## Ag₂ClBr [P3m1]
optB88-vdW results
lowest optical phonon frequency at Γ (imaginary shown as negative): 20.74 cm⁻¹

## ZrSnC₂ [P4̄m2]
GGA-PBEsol results
density: 6.004 g/cm3
mean NN distance: 2.186 Å
a-axis lattice constant: 3.581 Å
lattice parameter c: 5.045 Å
mean bond length between the Zr site and its 4 nearest neighbours: 2.181 Å

## germanium(IV) bromide [P2₁/c], at a pressure of 2 GPa
r2SCAN+D3(BJ) results
volume per atom: 29.3 Å^3/atom
measured: GeBr4 (P21/c) at ambient pressure: volume 34.68 Å³/atom (93 K, diffraction)

## As₄Se₃S₃, 2D form
GGA-PBEsol results
remark: doubtful: it relaxed to a cell whose proportions differ from the given one's by over 8%
electron affinity χ: 3.73 eV

## YInF6 [P4/mmm], +1.5% biaxial strain in the (110) plane
DFT-LDA results
theoretical Eg: 4.40 eV

## Zr₄Se₄TeS₃, 2D form
HSE06 hybrid DFT results
remark: doubtful
electron affinity χ: 5.02 eV

## K2NiF4-type distrontium ruthenate
SevenNet-l3i5 (machine-learned potential) results
enthalpy of formation: -2.08 eV per atom

## In₄Sb₃P [P4̄3m], [110] axis strained by +1.5%, remaining dimensions unchanged
DFT-LDA results
lowest optical phonon frequency at Γ (imaginary shown as negative): 42.68 cm⁻¹